Computed values

Crystal, Symmetry, Case, experiment, Functional, Remark, Result
In3GaTe2Se2, Cm, "sheet, 1 layer", -, PBE0@PBE, -, calculated Eg (direct) 2.604 eV
cerium(IV) oxide (CeO2), I4_1/amd, "(100) facet, 4.2 Å film", "bulk CeO2 (cubic fluorite, Fm-3m): smallest direct gap 3.27 eV (powder, UV-vis absorption)", revPBE+D3(BJ), -, calculated Eg (direct) 1.268 eV
elemental iron (Fe), Fm-3m, "(111) facet, 5.9 Å film", "Fe (δ, Im-3m): mean surface energy 2.22 J/m² (high temperature, near melting point)", DFT-PBEsol, doubtful, surface energy γ 3.05 J/m2
Ruddlesden–Popper FFeO3Sr2, -, -, "a = 3.854, c = 13.147 Å (diffraction)", DFT-PBE, -, lattice parameter a 3.873 Å; c-axis lattice parameter 13.36 Å
(001)-oriented ordered TiGe0.5Si1.5 surface, P2/c, 8.6 Å film, -, RPBE, -, D(E) averaged from about 0.2 eV below to about 0.2 eV above EF 0.675 states/eV per atom
ordered Sn0.5Ge0.5S, -, isolated sheet, -, r2SCAN+rVV10, -, IP 4.96 eV
zinc telluride (ZnTe), -, -, "band gap 2.28 eV (zincblende, 300 K)", HSE06@PBE, -, calculated Eg 2.47 eV
CoPtNi, P4/nmm, "(100) surface, 3.9 Å film", -, DFT-PBEsol, -, surface energy γ 2.48 J/m2
(10-10)-oriented SSn3Te2 surface, P-3m1, 11.2 Å film, -, DFT-PBEsol, -, E_vac − EF 4.35 eV
B2ScTa, Pmn2_1, -, -, DFT-PBEsol, -, D(E) averaged from about 0.2 eV below to about 0.2 eV above EF 0.512 states/eV per atom
Ge4Mo3Si4W, P4mm, "gallium on the silicon site (GaSi) (next to 3 Ge, 3 Mo, 2 Si and 2 W), 1 in 8", -, DFT-PBE, -, ΔE_sub 0.52 eV
Mo3Se4S2, -, sheet, -, PET-OMat-S (machine-learned potential), doubtful: the cell and its end members may not have kept one structure, ΔE_mix vs. isostructural 2D MoSe2 and 2D MoS2 -2.464 meV atom⁻¹
ordered W0.5Mo0.5Se2, Pm, "isolated sheet, 4 layers", -, PBE+D3(BJ), doubtful, IP 4.94 eV
NaLiGa8, C2/m, -, -, DFT-PBEsol, -, D(E) averaged from about 0.4 eV below to about 0.4 eV above EF 0.228 states/eV per atom
(11-20)-oriented AlAs2Ga2P surface, P3m1, 10.0 Å film, -, DFT-PBEsol, -, surface energy γ 0.77 J/m2
Br2Cl3Cs3IRb3, Cmm2, "selenium on the bromine site (SeBr), 1 in 6", -, PET-OMat-S (machine-learned potential), -, ΔE_sub 2.57 eV
caesium triiodide (CsI3), Pnma, "(001) facet, 10.1 Å film", bulk CsI3 (Pnma): band gap 1.79 eV (single crystal), HSE06@PBE, -, calculated Eg (direct) 2.773 eV
Al3CoNi2, P-3m1, "copper on the cobalt site (CuCo), 1 in 6", -, MACE-MPA-0 (machine-learned potential), -, ΔE_sub 0.58 eV
Al2NP, R3m, "Ge substituting for P, 25% Ge", -, DFT-HSE06, doubtful, cell spin magnetic moment 0.481 Bohr magnetons; largest on-site spin moment 0.140 Bohr magnetons
PtTe, R-3m, "isolated sheet, 1 layer", -, PBE+D3(BJ), -, avg. NN distance rNN 2.606 Å; separation of the outermost nuclei along the surface normal 4.065 Å; lattice parameter a 3.929 Å
(010)-oriented AlAs3Ga3P surface, Cm, 9.9 Å film, -, DFT-PBEsol, -, calculated Eg (direct) 1.091 eV
rhombohedral bismuth triselenide, -, "isolated sheet, 2 layers", -, r2SCAN+D3(BJ), -, cleavage energy 0.32 J/m2
BeNi, -, "(110) film, about 11 Å thick", -, optB88-vdW, -, E_vac − EF 5.38 eV
(010)-oriented NbS4V surface, Cmmm, 16.6 Å film, -, DFT-PBEsol, -, E_vac − EF 5.44 eV
ordered PtS0.8Se1.2, P1, "neutral missing platinum atom (VPt) (site 4 of 5), 30-atom cell", -, PBE+D3(BJ), -, D(E) averaged from about 0.4 eV below to about 0.4 eV above EF 0.329 states/eV per atom
MoSeTe, P-6m2, "bromine on the selenium site (BrSe), 1 in 8", -, B3LYP, -, largest on-site spin moment 0.571 Bohr magnetons
(11-20)-oriented rhombohedral lanthanum gallium oxide surface, -, 11.2 Å film, -, DFT-PBE, -, avg. NN distance rNN 2.049 Å; vertical distance between the film's topmost and bottommost nuclei 10.37 Å; closest atom–atom distance 1.907 Å
Al7Mg, R-3m, -, -, PET-MAD-S 1.6 (machine-learned potential), without LO-TO splitting, highest Γ-point phonon frequency 344 cm-1
(110)-oriented B1 yttrium mononitride surface, -, 6.9 Å film, -, DFT-PBE, -, surface energy γ 1.98 J/m2
WGeSi, Ibam, "(100) surface, 12.0 Å film", -, DFT (LDA), doubtful: it includes the strain energy of another functional's geometry, surface energy γ 2.33 J/m2
Cd3Zn3S5Se, P3m1, "Br substituting for S (site 3 of 5), 1 in 15", -, DFT-PBEsol, -, lattice parameter a 3.989 Å; c-axis lattice parameter 19.98 Å; mean dopant–neighbour distance over the 4 closest atoms 2.804 Å; relative change in volume per atom 2.069 %
BaCa3N4Zn2, Amm2, -, -, DFT-PBE, -, incompressibility 66 GPa